First-principles data

HSE06 run on VCo4Al3 (P4/mmm) finished: formation energy from the elements = -0.44 eV/atom
r2SCAN run on AlWTi₂ (P4/mmm, #123) finished: electronic density of states near the Fermi level (within about 0.2 eV) = 0.546 states/eV per atom, mean Fermi speed = 4.188 10⁵ m/s, polycrystalline shear modulus in the Voigt-Reuss-Hill approximation = 78.95 GPa, E_Hill = 202.1 GPa, C11 = 247.7 GPa, C12 = 122.4 GPa
HSE06 run on CrRbSe₂ (C2/c, #15) finished: maximum spin magnetic moment on a single atom = 2.625 μB
r2SCAN run on Ca3Mn2FeO9 (P3m1) finished: calculated band gap = 0.00 eV
r2SCAN run on Hf2Si5C7 (R3m) finished: calculated minimum vertical band gap = 1.329 eV
BEEF-vdW run on AgFe₈ (I4/mmm, #139), spin-polarized, FM finished: electronic density of states near the Fermi level (within about 0.2 eV) = 0.832 states/eV per atom, spin polarization around the Fermi energy = -60.63 %, maximum spin magnetic moment on a single atom = 2.591 μB
PET-OMat-S (machine-learned potential) run on Al₅Co₄Ir (P4/mmm, #123) finished: average volume per atom = 12.1 Å^3/atom
HSE06 run on ZnMg₃Se₂Te₂ (R3m, #160) finished: calculated band gap = 2.25 eV
PET-OMat-S (machine-learned potential) run on PtCaP₆ (C2/m, #12) (remark: without LO-TO splitting) finished: top zone-centre optical mode = 471 cm-1
PET-OMat-S (machine-learned potential) run on Pt₇Mn₃ (C2/m, #12), -3% strain along the [010] axis, no transverse cell relaxation finished: elastic strain energy = 10.27 meV atom⁻¹, uniaxial stress σ (positive in tension) = -7.043 GPa
r2SCAN run on WTiO₅ (Pmc2₁, #26), uniaxial strain ∥ [100]: +1.5% finished: calculated minimum vertical band gap = 0.946 eV
MACE-MPA-0 (machine-learned potential) run on Mg4Zn4S7Se (P3m1) (remark: without LO-TO splitting) finished: top zone-centre optical mode = 377 cm-1
r2SCAN+D4 run on C₄H₄N₈ (P2₁/c, #14), under 4 GPa pressure (remark: doubtful) finished: hole conductivity effective mass (directional harmonic mean) = 2.204 mₑ
PBEsol+D3 run on BAl₃P₃As (P3m1, #156) finished: formation energy from the elements = -0.28 eV/atom
MACE-MPA-0 (machine-learned potential) run on NaHgSe (C2/m), +2% uniaxial strain along [001] (remark: doubtful: it relaxed to a cell whose proportions differ from the given one's by over 8%) finished: elastic strain energy = 0.025 meV atom⁻¹, uniaxial stress σ (positive in tension) = 0.047 GPa
CHGNet 0.3.0+D3(BJ) (machine-learned potential) run on NbBi₃O₇ (C222₁, #20) finished: average volume per atom = 15.0 Å^3/atom
HSE06 run on Cd₃MgSr₂ (Cm, #8), cell parameters taken from Sr₂MgAl₃ finished: calculated band gap = 0.00 eV
SevenNet-l3i5 (machine-learned potential) run on Ir₂NiSe₄ (C2/m, #12) finished: average volume per atom = 18.9 Å^3/atom
PBEsol run on Ag₂CoSc₃ (P4/mmm, #123), under biaxial strain of +2.25% in the (001) plane finished: ⟨σ_∥⟩ (tension positive) = 2.107 GPa
PBEsol+DMFT run on Pt₄Co₃Fe₃ (P3m1, #156) finished: largest long-lived d-shell local moment in the paramagnetic state = 2.445 μB, largest instantaneous d-shell magnetic moment = 2.755 μB
r2SCAN run on Cu₆NiCo (P4/mmm, #123) finished: theoretical density = 9.093 g/cm³, mean nearest-neighbour distance = 2.515 Å, a-axis length = 5.050 Å, lattice parameter c = 3.573 Å, mean Co-site bond distance (CN = 12) = 2.532 Å
MS-PBEl run on Hg₃Cd₂S₂Te₃ (Imm2, #44) (remark: doubtful: it includes the strain energy of another functional's geometry) finished: formation energy from the elements = -0.09 eV/atom
PBEsol run on Sr5Ba (P4/mmm) finished: formation energy from the elements = 0.00 eV/atom
MS2 run on Pd₃Au (Cmmm, #65), under 6 GPa pressure finished: electronic density of states near the Fermi level (within about 0.2 eV) = 1.402 states/eV per atom, mean Fermi speed = 2.875 10⁵ m/s
r2SCAN run on TiMoCo3Pt3 (P-4m2), -2.25% biaxial strain in the (001) plane finished: electronic density of states near the Fermi level (within about 0.2 eV) = 0.642 states/eV per atom, spin polarization around the Fermi energy = -32.20 %, maximum spin magnetic moment on a single atom = 1.744 μB
PET-MAD-S 1.6+D3(BJ) (machine-learned potential) run on GeBr₄ (C2/c, #15) finished: average volume per atom = 34.3 Å^3/atom; vs lab value: GeBr4 (P21/c): volume 34.68 Å³/atom (93 K, diffraction)
r2SCAN+rVV10 run on Sn₂Ag₂Ca₃P₄ (P-3m1, #164) finished: formation energy from the elements = -0.69 eV/atom
PET-OMat-S (machine-learned potential) run on Zn₄Cd₂S₅Te (P3, #143), under biaxial strain of -3% in the (0001) plane finished: average volume per atom = 22.5 Å^3/atom
PBEsol run on Al₂Mg₃Se₆ (R3, #146) finished: frequency of the lowest Γ-point optical mode (negative values denote imaginary frequencies) = 52.23 cm-1, direction-averaged optical dielectric constant = 5.256, long-wavelength index of refraction (isotropic average) = 2.292, birefringence (n_e − n_o) = 0.023
r2SCAN+D3(BJ) run on C₈H₁₀P₂ (P2₁/c, #14), under 2 GPa pressure (remark: doubtful) finished: hole conductivity effective mass (directional harmonic mean) = 2.633 mₑ
HSE06 run on Al₄CN₂O (I-42m, #121) finished: calculated minimum vertical band gap = 3.612 eV, polycrystalline shear modulus in the Voigt-Reuss-Hill approximation = 109.3 GPa, E_Hill = 275.0 GPa, C11 = 257.7 GPa, C12 = 159.8 GPa, C13 = 144.2 GPa
mBEEF run on Sr2Zn3Ga4Pb (P-4m2), +1.6% uniaxial strain along [110] finished: electronic density of states near the Fermi level (within about 0.2 eV) = 0.327 states/eV per atom